DFT results

1. SrPt$_2$In$_2$ (I4/mmm): BLYP atomic volume 25 Å^3/atom
2. Ba$_3$Mg$_2$ (P$\bar{3}$m1): PBEsol ρ(300 K) 107 μΩ cm
3. Cs$_2$HfF$_6$ (P$\bar{3}$m1): r2SCAN unit-cell edge length a 6.382 Å, c 4.984 Å, ρ 5.274 g/cc, mean nearest-neighbor separation 2.250 Å [measured: a = 6.39, c = 5 Å (diffraction)]
4. TiS2 (P42/mnm), at 6 GPa: vdW-DF3-opt2 lowest ω$_{opt}$(Γ) (< 0 if imaginary) -40.83 cm⁻¹
5. SrNa2SiS3Se (P1), on the lattice of SrAg2SiS3Se: rev-vdW-DF2 calculated band gap 2.4 eV
6. BaLuTe$_2$ (R$\bar{3}$m): MACE-MPA-0 (machine-learned potential) elastic modulus C$_{44}$ 35.39 GPa, VRH Poisson's ratio 0.277, polycrystalline P-wave velocity 3.211 km/s, polycrystalline shear wave velocity 1.783 km/s, Debye temperature Θ$_D$ from the average sound velocity 181.5 K
7. LuAl (Pm$\bar{3}$m), uniaxial [001] strain of +0.8%: HSE06 density of states within about 0.2 eV of the Fermi energy 0.343 states/eV per atom, ⟨v$_F$⟩ 8.047 10⁵ m/s, ΔE vs. the undeformed cell 0.268 meV/atom, σ$_{uniaxial}$ (tensile > 0) 0.517 GPa
8. CsMgN$_3$O$_6$ (R3): LDA atomic volume 12 Å^3/atom